Calculated properties

| Compound | Space group | System | Theory | Remark | Result | expt. |
|---|---|---|---|---|---|---|
| Pb5 Se4 Te1 | Immm, #71 | - | PBEsol | - | bulk modulus 51 GPa | - |
| Ag1 Cu1 Ti4 | Cmmm, #65 | - | HSE06 | - | N(E) within ~0.2 eV of EF 0.329 states/eV per atom | - |
| Ag7 Pt1 | Fm3̄m, #225 | - | LDA+SOC | doubtful: it includes the strain energy of another functional's geometry | ΔEf 0.0 eV per atom | - |
| Cr1 Cu1 O6 Sc2 | C2/m, #12 | - | PET-OMat-S (machine-learned potential) | doubtful: it relaxed to a cell whose proportions differ from the given one's by over 8% | modulus of rigidity (Hill average) 41.06 GPa; isotropic Young's modulus in the Voigt–Reuss–Hill (VRH) scheme 110.9 GPa; max. Γ phonon freq. (computed cell) 662.4 cm^-1; Poisson's ratio (Voigt–Reuss–Hill average) 0.350; polycrystalline longitudinal elastic wave velocity vl 6.311 km s⁻¹; vt (polycrystal) 3.028 km s⁻¹ | - |
| Ni1 Pt1 | R3̄m, #166 | - | rev-vdW-DF2 | - | N(E) within ~0.2 eV of EF 1.517 states/eV per atom; mean Fermi velocity ⟨vF⟩ 3.225 10⁵ m/s; near-EF spin polarization -62.91 %; highest spin magnetic moment among all atomic sites 0.745 μ_B | Ni0.5Pt0.5 (alloy, Fm-3m): ordered moment 0.28 μB (for Ni, magnetic diffuse neutron scattering) |
| La3 O1 Sn1 | Pm3̄m, #221 | +0.8% biaxial strain in the (001) plane | r²SCAN | - | lowest optical-branch frequency at the BZ center (negative for an imaginary mode) 92.67 cm^-1 | - |
| In1 N3 Sc2 | Immm, #71 | at 15 GPa | r²SCAN | - | lowest optical-branch frequency at the BZ center (negative for an imaginary mode) 161.0 cm^-1; lattice thermal conductivity at 300 K, averaged over x, y and z 26.70 W m-1 K-1; isotopically pure lattice thermal conductivity κ_pure at 300 K, averaged over x, y and z 26.74 W m-1 K-1 | - |
| KAg2SbSe4 | I-42m | -0.5% biaxial strain in the (100) plane | r²SCAN | - | lattice parameter c 8.968 angstrom; mass per unit volume 4.990 g cm⁻³; average nearest-neighbor distance 2.652 angstrom; distance from potassium to the closest atom in its first coordination shell 3.338 angstrom; distance from potassium to the furthest atom in its first coordination sphere 3.338 angstrom; lattice strain perpendicular to the (100) planes 0.695 % | - |